DFT results

α-cristobalite SiO2(101) with 4.9 single silanols per nm², C atom (bonded to 3 H and C; one of 6 alike) of intact adsorbed Al(OiPr)3, coverage 0.61 per nm² / r2SCAN on r2SCAN+rVV10 geometries / ground-state Bader charge of C 0.02 e / Bader charge of C with the core hole (hole charge included) -1.10 e / adsorbate Bader electron gain in the core-hole state (overstates charge transfer) 0.04 / highest minus lowest initial-state C 1s core-level shift (CLS) among like atoms 0.24 eV
wurtzite ZnO (space group P63mc), vacancy of Zn, charge -1, spin 1/2, about Cs symmetry, nucleus: Zn with 4 O at 1.96 to 1.99 Å, 3.55 Å from the atom with the most spin, mean of 2 alike / PBEsol on HSE06 geometries (remark: the isotropic part lacks core polarization) / isotropic hyperfine coupling constant of ⁶⁷Zn -1.95 MHz / ⁶⁷Zn dipolar hyperfine coupling T (A∥ = a_iso + 2T) -0.03 MHz
gas-phase dissociative ionization e⁻ + InMe2(OMe) → InMe(OMe) + CH3⁺ + 2 e⁻ / r2SCAN-D4//ωB97X-D3(BJ) (remark: not checked against measurements) / thermochemical threshold at 0 K 12.48 eV
single Cl adatom per surface supercell on the Al-terminated (100) face of CsCl-structured RuAl, surface cell area 142 Å² / DFT-r2SCAN (remark: not checked against measurements; a wider cell would probably scatter more) / fraction of reflected electrons with conserved in-plane wavevector 0.99 / probability of electron reflection into another band 0.03
4H-SiC, silicon vacancy defect complexed with fluorine incorporated on the carbon sublattice, h site of Si, k site of C, net magnetization 2 μB in the +1 charge state and 1 μB in the 0 charge state, 0 charge state in a metastable structure / DD-r2SCAN / mass-weighted displacement ΔQ between charge states +1 and 0 0.86 amu^½ Å / peak atomic displacement for the +1/0 charge-state pair 0.07 Å
W (space group Im-3m, no. 229), isobaric, 4 GPa hydrostatic pressure / RPBE / a-axis length 3.182 Å [measured: W (Im-3m) at ambient pressure: a = 3.165 Å (powder, X-ray diffraction standard value)]
substitutional nitrogen impurity (N_O) in amorphous InGaZnO4 prepared by melt quenching at 270 K/ps / DD-PBE0 (remark: a learned potential made the glass; not checked against measurements, and a related check on crystals missed) / σ of ε(+1/-1) over sites 0.30 eV / standard deviation over sites of the (+1/-1) transition level above the valence band maximum 0.29 eV
NiAl (CsCl prototype), Σ3 (112)[1-10] symmetric tilt grain boundary, Ru on Al site, solute on the roomiest Al site, 0.80 nm² of boundary per solute atom / DFT-r2SCAN (remark: not checked against measurements; a lower, rearranged form isn't counted) / E_seg vs. substitutional solute in bulk NiAl (E_seg < 0: segregation favored) -0.12 eV
gaseous H2O2, name: hydrogen peroxide / ωB97M-V//ωB97X-D3(BJ) / contribution of oxygen 2p atomic orbitals to the molecular orbital that loses an electron on vertical ionization 96 % / hole-orbital RMS radius (vertical ionisation) 1.1 Å
amorphous ternary oxide containing indium and gallium in a mole ratio of 3 to 1, O atom (bonded to 4 In; 2.79 Å from the defect) at an O vacancy holding one H (charge -1; as H on metal; the missing O was bonded to 2 In and 2 Ga; nearest metals Ga at 2.0 Å, In at 2.2 Å, In at 2.4 Å, Ga at 2.5 Å and Ga at 3.3 Å) / LAK on r2SCAN geometries (remark: such values missed their lab check; a learned potential made the glass; it may ionize in a larger cell; metals trap two of the electrons, and in HSE06 such forms are almost never as stable as charge +1; includes a lasting rearrangement of the glass) / C_Q (e²qQ/h) of ¹⁷O 0.80 MHz
gas-phase dissociative ionization e⁻ + MoO2(NMe2) → MoO2⁺ + NMe2 + 2 e⁻ / ωB97M-V//ωB97X-D3(BJ) (remark: not checked against measurements) / thermochemical threshold at 0 K 12.45 eV
amorphous Ta2O5 surface bearing 4.7 OH groups per nm², reaction [C5H7O2]* + HfCl4 → Cl* + [C5H7O2]HfCl3* at a full inhibitor layer of acetylacetone (enol) (bound by Hacac + OH* → C5H7O2* + H2O; 3.1 per nm²), less one molecule per cell,, 1.27 nm² periodic slab model / rev-vdW-DF2//r2SCAN+rVV10 (remark: not checked against measurements; one patch of a glass that a learned potential made; the slab has a lower form) / ΔE_rxn (separated reactants → adsorbed products) -0.62 eV
aminated monoclinic HfO2(001) surface with 3.8 NH2 and 3.8 OH groups per nm² (all in bridging sites), full inhibitor layer of butanethiol (bound by BuSH + NH2* → C4H9S* + NH3), supercell area 1.06 nm², surface density 3.8 molecules per nm² / r2SCAN+rVV10 (remark: the slab has a lower form) / mean S-Hf bond length to the surface 2.69 Å / mean Bader charge summed over the atoms of a molecule's largest adsorbed fragment -0.57 e / change in the cell's dipole moment from the uninhibited surface (positive if its positive end points outward) -0.49 e Å
protonolysis reaction PtCl2(CO)2(g) + CH3OH(g) → Pt(CH3O)Cl(CO)2(g) + HCl(g) / transition-state theory with Eckart tunneling on ωB97M-V//ωB97X-D3(BJ) (remark: this method missed its lab check on rates; one step's saddle wasn't found in DFT) / high-pressure-limit log₁₀(reaction efficiency per collision) at 100 °C -17.6 / high-pressure-limit log₁₀(reaction efficiency per collision) at 200 °C -15.0 / high-pressure-limit log₁₀(reaction efficiency per collision) at 300 °C -13.2 / high-pressure-limit log₁₀(reaction efficiency per collision) at 400 °C -12.0
gas-phase reaction Ni(acac)2 → Ni(acac)(CH3) + CH3C(O)CHCO, acac: acetylacetonate / transition-state theory on r2SCAN-D4//PBE0-D3(BJ) with Lindemann falloff (remark: the same calculation in ωB97M-V missed its lab check on main-group rates; the saddle lies below the separated products; the program warned about an electronic state; a ground state's spin is unsure; a bond opens before this saddle, over an unknown barrier; the products need a change of spin) / log10 of the upper limit to the rate constant in s⁻¹ at 300 °C in 100 Pa of N2 -4.4
Si-I, iron at an interstitial site, defect charge 0, spin quantum number 1, point symmetry close to -43m (Td) / DFT-HSE06 / combined contribution of all iron atoms to the net spin magnetisation 2.32 electrons / combined contribution of all silicon atoms to the net spin magnetisation -0.31 electrons
gas-phase reaction vtms → Si(CH3)3 + CH2CH, vtms: vinyltrimethylsilane, SiC5H12 / r2SCAN-D4//PBE0-D3(BJ) (remark: not checked against measurements) / ΔHr(T = 298 K) 386.4 kJ mol⁻¹
Y-doped wurtzite GaN with Y on 25% of cation sites, no applied stress, one SQS realization with cell contents Ga36Y12N48 / DFT-HSE06 (remark: this method missed its lab check) / calculated band gap (counting any defect levels) 3.08 eV
isolated neutral Sc–Ta atom pair, lowest electronic state found, classical scattering, repulsive part of the potential, vs. center-of-mass energy / scalar-relativistic PBE0 (remark: not checked against measurements) / transport cross section at 100 eV 4.10 Å² / transport cross section at 300 eV 2.61 Å² / transport cross section at 1000 eV 1.46 Å² / transport cross section at 3000 eV 0.770 Å²
amorphous indium gallium zinc oxide (In:Ga:Zn = 2:2:1 in atomic ratio) with interstitial hydrogen, 168-atom supercell, sample 3 / HISS (remark: a learned potential made the glass; the activation energy is too high, to judge by measurements) / long-range migration barrier from the lowest-energy site, charge state +1 1.50 eV
adsorbed CN on the (111) surface of iridium, periodic surface cell of 1.03 square nanometres / optB88-vdW//rev-vdW-DF2 / mean energy of formation per adspecies at a surface density of 9.7 nm⁻², relative to CH4(g), NH3(g) and H2(g) 2.81 eV / mean energy of formation per adspecies at a surface density of 10.7 nm⁻², relative to CH4(g), NH3(g) and H2(g) 2.87 eV / mean energy of formation per adspecies at a surface density of 11.6 nm⁻², relative to CH4(g), NH3(g) and H2(g) 2.95 eV / mean energy of formation per adspecies at a surface density of 15.5 nm⁻², relative to CH4(g), NH3(g) and H2(g) 3.33 eV
trivalent Si center back-bonded to two Si atoms and one O atom near the Si(001)/Al2O3 interface, 0.6 Å into the Si from interface 1, the upper (001) face of Si against Al2O3, total charge 0, reaction: Si• + NH3 → Si-NH2 + H / HSE06 + transition-state theory with a kT/h prefactor (remark: one path at one site in one model; the bonds that change differ from those named; the released atom ends up bonded, not free; not checked against measurements) / base-10 logarithm of the reverse rate constant (s⁻¹) including zero-point energy at 125 °C 10.5 / base-10 logarithm of the reverse rate constant (s⁻¹) including zero-point energy at 400 °C 11.7
C (space group Fd-3m), Zn on C's site, charge +1, 3 unpaired electrons, no free-carrier scattering, 1e20 defects/cm³ / HSE06 (partly with r2SCAN force constants) + T-matrix and Boltzmann transport (remark: the same calculation in r2SCAN missed its lab check on dopants that give free carriers; leaves out scattering by the defect's spin or reorientation; from a small supercell, whose images affect the defect strongly) / average inverse relaxation time for phonon-defect scattering at 4 THz 2.3 ns⁻¹ / average inverse relaxation time for phonon-defect scattering at 6 THz 130 ns⁻¹ / average inverse relaxation time for phonon-defect scattering at 8 THz 180 ns⁻¹ / average inverse relaxation time for phonon-defect scattering at 12 THz 49 ns⁻¹ / average inverse relaxation time for phonon-defect scattering at 16 THz 91 ns⁻¹ / average inverse relaxation time for phonon-defect scattering at 24 THz 110 ns⁻¹
the gas-phase ligand exchange TiCl4 + SiH(CH3)3 → TiHCl3 + SiCl(CH3)3 / ωB97X-D3(BJ) / ΔSr(T = 298 K, P = 1 bar) 15.6 J/(mol K) / ΔZPVE from reactants to products -4.0 kJ mol⁻¹
amorphous Ga2O3, Ga atom (bonded to 4 O; 3.47 Å from the defect) at interstitial H (charge +1; as a hydroxyl; nearest metals Ga at 2.3 Å, Ga at 2.6 Å, Ga at 2.7 Å, Ga at 2.8 Å and Ga at 2.9 Å) / HSE06 on r2SCAN geometries (remark: such values missed their lab check; a learned potential made the glass; includes a lasting rearrangement of the glass) / ⁷¹Ga quadrupolar coupling constant C_Q -17.8 MHz
beta-Si3N4 (space group P63/m), interstitial O, charge +1, spin 1/2, about C1 symmetry, nucleus: N with 3 Si at 1.71 to 1.75 Å, 2.7 Å from the atom with the most spin / DFT-HSE06 / ¹⁴N isotropic hyperfine coupling constant 5.29 MHz / ¹⁴N anisotropic hyperfine constant b (A∥ = a + 2b) 2.14 MHz / ¹⁴N nuclear quadrupole coupling constant -2.21 MHz / ηQ 0.24 / atomic spin population (Voronoi partitioning) 0.036 electrons / s contribution to the site's PAW-sphere spin magnetisation 0.002 electrons
isolated neutral Kr–Cs atom pair, lowest-energy state found, μ > 0 for Cs(δ+) polarity / scalar-relativistic r2SCAN / dipole moment μ at an interatomic distance of 0.7 Å -0.70 D / dipole moment μ at an interatomic distance of 0.8 Å -0.03 D / dipole moment μ at an interatomic distance of 0.9 Å 0.35 D / dipole moment μ at an interatomic distance of 1 Å 0.34 D / dipole moment μ at an interatomic distance of 1.1 Å 0.74 D / dipole moment μ at an interatomic distance of 1.2 Å 0.71 D
bare anatase TiO2 (101) slab, reaction Ti* + NbF5(g) → [1 Nb in Ti's place, with 1 F adsorbed]* + TiF4(g) at a top Ti atom (originally bonded to 5 O), in-plane supercell area: 1.55 nm2 / r2SCAN+rVV10 (remark: not checked against measurements) / energy of reaction for the conversion -0.77 eV
oxygen vacancy (V_O) close to the interface between amorphous Al2O3 and amorphous InGaZnO4, 0.4 angstroms inside the Al2O3 (amorphous) from interface 2 / TASK (remark: one site in one model; a metastable level in HSE06; the same calculation in HSE06 missed its lab check) / (+1/0) charge transition level above the a-InGaZnO4 VBM 1.83 eV
bare m-ZrO2(-111) surface, surface Zr atom (bonded to 5 O, and to Cl of the adsorbate; 0.8 Å below the adsorbate-free surface's top heavy atom) beside reacted AlCl3 (split into AlCl2 (on O and Zr) and Cl (on Zr)), coverage 0.75 × 10¹⁴ cm⁻² / HSE06 ΔSCF on r2SCAN+rVV10 geometries (remark: its lab check passed, but had no case like this; its calibration, in a metal, may not carry over; other products may be lower; less sure for a transition metal in a compound) / Zr 3d5/2 binding energy (referenced to the vacuum level of the adsorbate-free surface, calibrated to one measured line) 186.74 eV
one Ru adatom on strained Cu(110) (εxx = εyy = +3%) / r2SCAN+rVV10 (remark: this method missed its lab check on metal adatoms; the adatom is metastable, as it's lower once it enters or rearranges the surface) / atomic adsorption energy with respect to the isolated atom (negative means binding) -4.450 eV
reaction NbH3Cp2(g) + Si2Cl6(g) + 5/2 H2(g) → NbSi2(s) + 2 CpH(g) + 6 HCl(g) / r2SCAN+rVV10//rev-vdW-DF2 (remark: this method missed its lab check, putting depositions too far uphill) / electronic contribution to the reaction energy 4.36 eV / reaction free energy at 200 °C with each gas at 1 bar 1.83 eV / reaction free energy at 300 °C with each gas at 1 bar 1.30 eV / reaction free energy at 400 °C with each gas at 1 bar 0.77 eV